{"formula": "Ba2NiSi3", "sg": "Pmm2", "xc": "hybrid DFT (HSE06)", "lowest optical phonon at the zone centre (negative if imaginary) [cm⁻¹]": 70.77}
{"formula": "Ba₄CuO₆Zn", "sg": "C2/m", "xc": "PBEsol+DMFT", "largest lasting moment of a d shell in the paramagnet [μB]": 0.777, "largest instantaneous moment of a d shell [μB]": 0.916}
{"formula": "AlGaIn₂Se₄", "sg": "P1", "xc": "DFT (r2SCAN)", "remark": "doubtful: this method may have relaxed the cell to another structure than the given one", "theoretical smallest direct gap [eV]": 1.533}
{"formula": "Al₄CO₄", "sg": "Cmc2₁", "case": "-2% uniaxial strain along [010]", "xc": "r2SCAN+D3(BJ)-ATM", "lowest optical phonon at the zone centre (negative if imaginary) [cm⁻¹]": 160.3, "mean electronic relative permittivity": 3.155, "long-wavelength refractive index (mean over directions)": 1.776, "experiment": "unstrained Al4CO4 (orthorhombic): refractive index 1.985 (at 589 nm, least principal value)"}
{"formula": "MoV₃", "sg": "Cmcm", "xc": "DFT (r2SCAN)", "density of states within about 0.2 eV of the Fermi level [states/eV per atom]": 1.293}
{"formula": "KTaF6", "sg": "R-3m", "xc": "DFT (PBEsol)", "hole mass (harmonic mean over directions) [m_e]": 3.743, "shear modulus (Hill average) [GPa]": 4.45, "Young's modulus (Hill average) [GPa]": 12.16, "energy relative to the R-3 structure [meV/atom]": 19.54, "longitudinal speed of sound in a polycrystal [km/s]": 2.220}
{"formula": "Al₃Ga₃P₂Sb₄", "sg": "P3m1", "case": "+0.75% uniaxial strain along [11-20]", "xc": "hybrid DFT (HSE06)", "volume [Å³ per atom]": 26}
{"formula": "PbTa₂", "sg": "I4/mmm", "xc": "SOGGA", "elastic Debye temperature [K]": 279.1}
{"formula": "Au₂Mg₂P₄Sr₃", "sg": "P-3m1", "xc": "DFT-LDA", "volume [Å³ per atom]": 22}
{"formula": "ZrV4W", "sg": "F-43m", "xc": "DFT (PBEsol)", "Drude plasma energy (mean over directions) [eV]": 2.937, "resistivity times mean free path, ρλ (mean over directions) [10⁻¹⁶ Ω m²]": 10.09, "Poisson's ratio (Hill average)": 0.430, "longitudinal speed of sound in a polycrystal [km/s]": 5.152, "transverse speed of sound in a polycrystal [km/s]": 1.806, "elastic Debye temperature [K]": 248.7}
{"formula": "AlGaN₃Sc", "sg": "Imm2", "case": "at 2.5 GPa", "xc": "DFT-LDA", "volume [Å³ per atom]": 9}
{"formula": "AuBiF4", "sg": "I41/amd", "xc": "vdW-DF", "remark": "without LO-TO splitting", "highest zone-center phonon [cm⁻¹]": 380}
{"formula": "BaF₆Sn", "sg": "Fm-3m", "case": "+1.6% biaxial strain in the (001) plane, other dimensions held", "xc": "hybrid DFT (HSE06)", "theoretical smallest direct gap [eV]": 8.009, "energy relative to the unstrained cell [meV/atom]": 4.019, "mean in-plane stress, positive in tension [GPa]": 1.597}
{"formula": "LiZnBiF6", "sg": "P3", "xc": "DFT (r2SCAN)", "hole mass (harmonic mean over directions) [m_e]": 2.511}
{"formula": "BNi₂", "sg": "I4/mcm", "case": "-2.4% uniaxial strain along [001]", "xc": "PET-OMAD-S (machine-learned potential)", "energy relative to the unstrained cell [meV/atom]": 4.377, "uniaxial stress, positive in tension [GPa]": -6.930}
{"formula": "CsLuSeTe", "sg": "R3m", "xc": "DFT (PBEsol)", "bulk modulus [GPa]": 35}
{"formula": "Ge₂MoTi₃", "sg": "P-3m1", "xc": "DFT (PBEsol)", "resistivity times mean free path, ρλ (in the basal plane) [10⁻¹⁶ Ω m²]": 15.18, "resistivity times mean free path, ρλ (along c) [10⁻¹⁶ Ω m²]": 10.37, "Poisson's ratio (Hill average)": 0.378, "longitudinal speed of sound in a polycrystal [km/s]": 5.634, "transverse speed of sound in a polycrystal [km/s]": 2.493, "elastic Debye temperature [K]": 339.6}
{"formula": "IrLiSe₂", "sg": "R-3m", "xc": "DFT (r2SCAN)", "volume [Å³ per atom]": 19}
{"formula": "MoV₂", "sg": "Fd-3m", "xc": "DFT (r2SCAN)", "remark": "without LO-TO splitting", "highest zone-center phonon [cm⁻¹]": 452}
{"formula": "zircon-type O₄VY", "xc": "PET-OMAD-S (machine-learned potential)", "volume [Å³ per atom]": 13, "experiment": "volume 13.28 Å³/atom (diffraction)"}
{"formula": "Sc2ZrPd3", "sg": "P4/mmm", "xc": "hybrid DFT (HSE06)", "remark": "doubtful: it includes the strain energy of another functional's geometry", "formation energy [eV per atom]": -0.9}
{"formula": "ordered Zr₀.₂₅Ti₀.₇₅F₂", "sg": "R3m", "xc": "rVV10", "elastic constant C33 [GPa]": 46.81, "elastic constant C44 [GPa]": 11.25, "highest zone-centre vibration of the computed cell [cm⁻¹]": 515.7, "energy of mixing from TiF2 and ZrF2 in the R3m structure [meV/atom]": 11.50, "Poisson's ratio (Hill average)": 0.240}
{"formula": "Mg7HgO8", "sg": "Pmmm", "xc": "DFT (r2SCAN)", "formation energy [eV per atom]": -2.6}
{"formula": "AgGaHg₂S₂Se₂", "sg": "Cm", "case": "on the lattice of AgHg2InSe2S2", "xc": "DFT (PBEsol)", "remark": "without LO-TO splitting", "highest zone-center phonon [cm⁻¹]": 302}